Computed values

Calculations on ScMn$_{2}$B$_{6}$ (Immm) with r²SCAN yield a net spin moment of 0.31 μB/atom. Calculations on WC-type ruthenium monoboride ([11-20] axis strained uniaxially by +1.6%) with OFR2 yield an atomic volume of 10.1 Å3/atom. Calculations on Cs$_{2}$RbVOF$_{5}$ (I4mm) with PBEsol yield a net spin moment of 0.10 μB/atom. With r²SCAN, we obtain for Mg$_{2}$InSbO$_{6}$ (R3) a bulk elastic modulus of 169 GPa. In the lab, unstrained Bi2Se3 (Pnma) shows a volume of 28.11 Å³/atom (diffraction). Calculations on guanajuatite (bismuth selenide) ([010] axis strained uniaxially by +1.5%) with PET-OMat-S (machine-learned potential) yield an atomic volume of 30.4 Å3/atom. Calculations on LiRhSe$_{2}$ (P-3m1) (at 4 gigapascals) with HSE06 yield a volume change of -5.737 %. With PET-OMat-S (machine-learned potential), we obtain for Fe$_{4}$RhPd$_{3}$ (P4/mmm) an atomic volume of 13.7 Å3/atom. With r2SCAN+D3(BJ), we obtain for CH$_{8}$N$_{4}$O$_{4}$Te (P-1) (under biaxial strain of -2% in the (100) plane) an atomic volume of 9.1 Å3/atom. With HSE06, we obtain for NbFe$_{2}$Au$_{8}$ (C2/m) (lattice parameters set to NbFe$_{2}$Pd$_{8}$ values) a net spin moment of 0.60 μB/atom. With MACE-MPA-0 (machine-learned potential), we obtain for Zn4HgS2Te3 (Cm) a formation energy from the elements of -0.49 eV per atom. With r²SCAN, we obtain for Ti$_{3}$NiS$_{6}$ (R-3) ([1-100] axis strained uniaxially by +1.5%) an average transverse strain of -0.313 %. With SevenNet-l3i5 (machine-learned potential), we obtain for Ta$_{4}$FeP (P4/mcc) ((001) plane strained biaxially by +2.4%, remaining dimensions unchanged) an energy relative to the unstrained structure of 27.72 meV atom⁻¹ and a mean in-plane stress σ$_{∥}$ (positive = tensile) of 11.16 GPa. Calculations on Cs$_{2}$HfF$_{4}$Br$_{2}$ (C2/m) with TM (remark: doubtful: it relaxed to a cell whose proportions differ from the given one's by over 8%) yield a formation energy from the elements of -2.97 eV per atom. Calculations on Hf$_{4}$N$_{3}$ (C2/m) (under biaxial strain of -3% in the (001) plane) with AM05 yield a DOS near E$_{F}$ (about ±0.2 eV) of 0.327 states/eV per atom. Calculations on Na2MnSnTe4 (P-4) with r²SCAN (remark: doubtful: it relaxed to a cell whose proportions differ from the given one's by over 8%) yield a maximum local spin moment of 4.347 Bohr magnetons and a median optical excitation energy of 4.390 eV. With HSE06, we obtain for AlSiO$_{3}$ (P-31m) ([1-100] axis strained by +2%, remaining dimensions unchanged) a computed band gap of 6.72 eV.